DFT results

DFT-PBEsol predicts that SrAl2ZrO6 (P4/mmm) has a volume per atom of 10.0 Å³/atom.
GFN1-xTB (tight binding) predicts that B3N2P (Fmm2) has a volume per atom of 11.6 Å³/atom.
DFT-PBEsol predicts that Cs3YF6 (Fm-3m) has a volume per atom of 24.0 Å³/atom. Experimentally, Cs3YF6 (I4/mmm) has a volume of 23.21 Å³/atom (diffraction).
DFT (r2SCAN) predicts that Na2AgTlF6 (R3) has a volume per atom of 14.8 Å³/atom.